Simulation summary

- ZrHfSe4 (zirconium hafnium selenide) in I-4m2, (100) slab, 10.5 Å film: GGA-PBE E_vac − E_VBM 5.73 eV
- ScIn3Te4 (scandium indium telluride), film, in (100) orientation,, about 8 Å thick: rSCAN E_vac − E_VBM 5.20 eV
- lead monoselenide in Cmcm, 2D sheet, 4 layers: optB88-vdW E_vac − E_VBM 4.70 eV
- (100)-oriented GeSi5 surface in Imm2, 5.8 Å film, hydrogen-capped: GGA-PBEsol E_vac − E_VBM 4.77 eV
- (100)-oriented lanthanum orthoantimonate surface in Pbcn, 8.1 Å film: PBE0@PBE E_vac − E_VBM 8.37 eV
- (010)-oriented titanium(IV) oxide-II surface, 8.4 Å film: HSE E_vac − E_VBM 8.14 eV [experiment: TiO2 (anatase, I41/amd): ionisation energy = 7.3 eV (valence band maximum relative to vacuum)]
- Na4IrO4 (sodium iridium oxide) in I4/m, (001) slab, 7.1 Å film: GGA-PBE E_vac − E_VBM 3.63 eV
- r-boron nitride in R3m, 2D sheet, 3 layers: DFT-LDA (remark: doubtful) E_vac − E_VBM 5.84 eV
- rhombohedral tungsten(IV) sulfide, 2D sheet, 3 layers: r2SCAN+D3(BJ)-ATM (remark: doubtful) E_vac − E_VBM 5.42 eV [experiment: WS2 (R3m): ionisation energy = 5.74 eV (film, 1 layer)]
- (110)-oriented gallium monophosphide surface, 5.8 Å film: HSE06@PBE E_vac − E_VBM 5.81 eV [experiment: ionisation energy = 5.98 eV (single crystal, (110) face, 1x1 surface)]
- WMoSTe3 in Cm, 2D sheet, 1 layer: HSE06@PBE (remark: doubtful) E_vac − E_VBM 5.29 eV
- BiAsSeTe2 in R3m, sheet, 2 layers: PBE+D3(BJ) (remark: doubtful) E_vac − E_VBM 4.83 eV